According to GGA-PBEsol, TaWRu [Amm2, #38] has a volume of 16 Å³ per atom.
According to PET-OMat-S (machine-learned potential), HgSnSTe [P4/mmm, #123] has a volume of 28 Å³ per atom.
At the GGA-PBEsol level, fcc Cu ((001) in-plane biaxial strain of +2%) shows a volume of 11 Å³ per atom. Experiment gives unstrained Cu (Fm-3m) a volume of 11.58 Å³/atom (diffraction).
At the MACE-MPA-0 (machine-learned potential) level, Sc3Y2N5 [C2/m] shows a shear modulus (Hill average) of 144.7 GPa and a Young's modulus (Hill average) of 346.1 GPa.
At the GGA-PBE level, Cs2NaMnF6 [Fm-3m] (remark: doubtful: it includes the strain energy of another functional's geometry) shows an energy of formation of -2.9 eV per atom.
According to GGA-PBE, Au6HgSn [R-3m] has a computed band gap of 0.0 eV.
According to r2SCAN+D3(BJ), ordered Cd0.25Zn0.75O [Cm, #8] (remark: doubtful: it includes the strain energy of another functional's geometry) has an energy of formation of -1.5 eV per atom.
At the GGA-PBEsol level, Ti2PdAg [Pmm2, #25] (remark: doubtful) shows a net moment of 0.1 μB per atom.
According to DFT-LDA, groutite (HMnO2) has a net moment of 0.0 μB per atom.
According to r²SCAN, ordered W0.375Mo0.625N [P-6m2, #187] (under an applied pressure of 10 GPa) has a lattice constant a of 2.822 Å, a lattice constant c of 22.82 Å, a density of 12.06 g/cm³, a mean distance to the nearest neighbour of 2.143 Å, a shortest distance from Mo to its first shell of neighbours of 2.121 Å and a longest distance from Mo to its first shell of neighbours of 2.196 Å.
At the MS2 level, WMoSe2Te2 [P3m1, #156] ((0001) in-plane biaxial strain of +2%) shows a hole mass (harmonic mean over directions) of 0.908 m_e.
According to r²SCAN, LiRhSc2 [Fm-3m, #225] has an energy of formation of -0.6 eV per atom.
According to DFT-LDA, HfMoN2 [P-6m2, #187] has a density of states within about 0.2 eV of the Fermi level of 0.272 states/eV per atom and a mean Fermi velocity of 2.551 10⁵ m/s.
At the HSE06@PBE level, Mg4HfSiO8 [C2/m, #12] (under an applied pressure of 16 GPa) shows a computed smallest direct gap of 5.521 eV.
According to GGA-PBE, Si4GeC3 [P-43m, #215] (under biaxial strain of -3% in the (110) plane, other dimensions fixed) has a computed band gap of 0.0 eV.
According to WC, CaMg2As2 [P-3m1] (+1.6% biaxial strain in the (0001) plane, other dimensions held) has a computed smallest direct gap of 1.350 eV.